DFT results

## Bi8Te9 (No. 166), -1% isotropic strain within the (0001) plane
r2SCAN+rVV10 results
computed band-gap energy: 0.00 eV

## Mo2HfCN2 (No. 156), under 2 GPa pressure
DFT (r2SCAN) results
computed band-gap energy: 0.00 eV

## AlGaIn2O6 (No. 187), under 8 GPa pressure
HSE06@PBE results
computed band-gap energy: 4.03 eV

## BiSbTe3, 2D slab, in-plane uniaxial ε = -0.75%, ⊥ shortest lattice translation
DFT (LDA) results
computed band-gap energy: 0.72 eV

## CoZrGe2 (No. 26)
DFT (PBE) results
computed band-gap energy: 0.00 eV

## GaIn3Se3S (No. 156), ε_biax = -4.5% in the (0001) plane, all other strains zero
PBE+D2 results
computed band-gap energy: 1.13 eV

## SnHfO4 (No. 65), +1.6% isotropic strain within the (010) plane
GW (G₀W₀@PBE) results
computed band-gap energy: 3.66 eV

## SnBrI (No. 156)
GW (G₀W₀@LDA) results
computed band-gap energy: 2.83 eV

## AlIn2N3 (No. 156)
HSE06@PBE results
computed band-gap energy: 1.15 eV

## Mg6SSe4Te (No. 156)
DFT (PBE) results
computed band-gap energy: 1.53 eV

## Sn2S3Se (No. 156), -1.2% isotropic strain within the (0001) plane
HSE06@PBE results
computed band-gap energy: 1.15 eV

## Li7AuO4 (No. 166), under 16 GPa pressure
DFT (PBE) results
computed band-gap energy: 3.00 eV

## LiNa2F3 (No. 164)
HSE06@PBE results
computed band-gap energy: 8.77 eV

## Mg14AgSb (P-6m2), -1% uniaxial strain along [0001]
DFT (r2SCAN) results
computed band-gap energy: 0.00 eV

## hexagonal TiBaO3
HSEsol results
computed band-gap energy: 3.28 eV
measured: TiBaO3 (tetragonal, P4mm): band gap 3.2 eV (approximate)

## Ge2SeTe, 2D slab, in-plane strain: +1%, biaxial
HSE06@PBE results
computed band-gap energy: 1.04 eV

## HfZr2N3 (P-3m1)
optB88-vdW results
computed band-gap energy: 0.00 eV

## K2TaNbO6 (P4/mmm)
HSE06@PBE results
computed band-gap energy: 3.50 eV
measured: KTa0.5Nb0.5O3 (alloy): band gap 3.6 eV

## SnGeSi2O8 (P2/m), -2.4% biaxial strain in the (001) plane
HSE06@PBE results
computed band-gap energy: 4.42 eV

## SnGeSiO6 (No. 3)
DFT (PBE) results
computed band-gap energy: 2.68 eV

## ZrPbO3 (No. 63)
HSE06@PBE results
computed band-gap energy: 3.08 eV

## Al2B2N3P (No. 25), under 2 GPa pressure
HSE06@PBE results
computed band-gap energy: 2.18 eV

## w-InN
r2SCAN+D4 results
remark: doubtful: so small a gap may close between the k-points
computed band-gap energy: 0.10 eV
measured: band gap 0.7 eV (photoluminescence)

## MoW3S8 (No. 187), +2.4% [0001]/[11-20] shear strain
HSE06@PBE results
computed band-gap energy: 1.44 eV
measured: Mo0.25W0.75S2 (alloy, P63/mmc): band gap 2.27 eV (1 layer, 300 K, scanning tunnelling spectroscopy)